Simulation summary

## Ru2CuAl3 (space group Pmma), (100)-oriented surface, 10.4 Å thick film
HSE06 results
electron work function: 4.77 eV

## MgLaCuGa2 (space group I-4m2), (100)-oriented surface, 8.5 Å thick film
r2SCAN results
average DOS within approximately ±0.2 eV of the Fermi level: 0.458 states/eV per atom

## HfMoSi4 (space group P4/mmm), (110) surface, 9.1 Å film
MACE-MPA-0 (machine-learned potential) results
surface energy per unit area: 1.67 J m⁻²

## Sc3Mn2CuPb3 (space group Amm2)
N12 results
net spin moment: 0.68 μB per atom

## Ca6Pd2Ge (space group P-62m), (10-10)-oriented surface, 13.4 Å thick film
r2SCAN+SOC results
calculated energy gap: 0.00 eV

## Y4N2STe2 (space group C2/m)
r2SCAN results
CBM effective mass: 0.63 m_e

## SrLu2O4 (space group Cmcm), calcium on the strontium site, 1/4 substitution
HSE06 results
ΔE_sub: -0.15 eV

## InGa7P2As6 (space group Cmm2), neutral In-on-Ga antisite (site 1 of 5), 32-atom cell, from the pure elements
PBEsol results
defect formation energy: 0.34 eV

## CdInPSe (space group R3m), (11-20)-oriented surface, 8.4 Å thick film
HSE06 results
calculated energy gap: 2.08 eV

## ordered In0.2Ga0.4Al0.4N (space group I4mm), (110)-oriented surface, 6.4 Å thick film
LDA results
remark: doubtful: it includes the strain energy of another functional's geometry
surface energy per unit area: 1.00 J m⁻²

## Zr5CuSb3 (space group P63/mcm), neutral antisite antimony on the copper sublattice, cell size N_atoms = 36
r2SCAN results
average DOS within approximately ±0.4 eV of the Fermi level: 0.500 states/eV per atom

## CaCu4As2 (space group R-3m), Zn substituting for Cu (next to 4 As and 6 Cu), 1 in 16
PBEsol results
average DOS within approximately ±0.4 eV of the Fermi level: 0.203 states/eV per atom

## Ru5Rh (space group C2/m)
LDA results
average DOS within approximately ±0.4 eV of the Fermi level: 0.890 states/eV per atom

## LaY5Bi6 (space group C2/m), germanium on the bismuth site (site 2 of 2), 1/18 substitution
PBEsol results
ΔE_sub: 0.58 eV

## Cd2HgSeTe2 (space group P3m1), antimony on the selenium site (site 1 of 2), 1/6 substitution
HSE06 results
remark: doubtful: it includes the strain energy of another functional's geometry
ΔE_sub: 2.36 eV

## Ti2MnFe (space group Fm-3m)
PBEsol results
enthalpy of formation: -0.39 eV/atom

## Hf2WAl3 (space group R-3m)
HISS results
average DOS within approximately ±0.4 eV of the Fermi level: 0.412 states/eV per atom
Voigt–Reuss–Hill shear modulus: 114.7 GPa
E_Hill: 278.1 GPa
C11: 296.3 GPa
C12: 83.76 GPa
C13: 95.28 GPa

## D019 Ni3In, (0001)-oriented surface, 6.2 Å thick film
PBEsol results
calculated energy gap: 0.00 eV
experiment: bulk Ni3In (P63/mmc): band gap 0 eV (a metal, no gap)

## Na3GaI4 (space group I4/mmm), (100)-oriented surface, 6.4 Å thick film
PBEsol results
EA: 2.26 eV

## MgRh4Zn2Ge (space group P4/mmm)
PBEsol+DMFT results
largest persistent d-electron local moment in the paramagnet: 0.034 Bohr magnetons
largest instantaneous d-shell moment m_inst: 1.083 Bohr magnetons
ratio of the quasiparticle effective mass to the band mass: 1.117

## LiAuC2 (space group P-6m2), (11-20) surface, 5.6 Å film
HISS+SOC results
calculated direct band gap: 2.661 eV

## FePtCuNi2 (space group Pm)
MACE-MPA-0 (machine-learned potential) results
Voigt–Reuss–Hill shear modulus: 72.83 GPa
E_Hill: 192.2 GPa
ω_max(Γ) of the simulation cell: 260.9 cm^-1
enthalpy of mixing ΔH_mix from the R3m end members FePtNi3 and FePtCu3: 16.35 meV/atom
VRH Poisson's ratio: 0.319
longitudinal sound speed in the polycrystalline material: 4.917 km s⁻¹

## PbSn5Se6 (space group C2/m), (010)-oriented surface, 6.3 Å thick film
BEEF-vdW results
remark: doubtful: it includes the strain energy of another functional's geometry
surface energy per unit area: 0.51 J m⁻²

## MoMn2B4 (space group Immm)
PBEsol results
calculated energy gap: 0.00 eV